Calculated properties

- Na3Ni2O5 (P21/m): r²SCAN+U ΔE<sub>f</sub> -1.28 eV atom⁻¹
- orthorhombic CaNiGe (Pnma, no. 62): r²SCAN mass per unit volume 4.79 g/cc, energy of cohesion 4.11 eV atom⁻¹, total DOS at the Fermi energy 0.46 per eV per atom
- monoclinic Y<sub>2</sub>CuCoO<sub>6</sub> (P2<sub>1</sub>/m, no. 11): r²SCAN+U highest magnetic moment on any atom 0.89 μB, saturation magnetic polarisation J<sub>s</sub> 0.00 T, energy of the lowest non-ferromagnetic order relative to the ferromagnetic state -52 meV per magnetic atom
- monoclinic MgW<sub>3</sub>H<sub>2</sub> (C2/m, no. 12): r²SCAN atomic volume 11.8 Å3/atom
- stannite Cu<sub>2</sub>ZnSiS<sub>4</sub> (I-42m, no. 121): HSEsol atomic volume 17.7 Å3/atom; vs experiment: Cu2ZnSiS4 (Pmn21): volume 18.26 Å³/atom (296 K, diffraction)
- orthorhombic Cu<sub>4</sub>TiO<sub>4</sub> (Immm, no. 71): HSE ΔE<sub>f</sub> -1.31 eV atom⁻¹
- BiScSe3 (Pnma): GGA-PBE mass per unit volume 6.48 g/cc, energy of cohesion 3.87 eV atom⁻¹
- montroseite VO(OH): r²SCAN+U+rVV10 highest magnetic moment on any atom 1.53 μB, saturation magnetic polarisation J<sub>s</sub> 0.67 T, energy of the lowest non-ferromagnetic order relative to the ferromagnetic state 4 meV per magnetic atom
- tetragonal KSrSb (P4/nmm, no. 129): optB86b-vdW mass per unit volume 3.23 g/cc
- trigonal LiYCdAs<sub>2</sub> (P3m1, no. 156): r²SCAN mass per unit volume 5.39 g/cc, E<sub>hull</sub> (compound itself excluded from the hull) 41 meV/atom, energy of cohesion 3.54 eV atom⁻¹
- hexagonal BaZrSe<sub>3</sub>: HSE calculated electronic band gap 0.00 eV
- Cs2LiVF6 (P-3m1): r²SCAN+U (remark: the magnetic order is undecided) highest magnetic moment on any atom 1.52 μB, saturation magnetic polarisation J<sub>s</sub> 0.14 T, energy of the lowest non-ferromagnetic order relative to the ferromagnetic state 0.0 meV per magnetic atom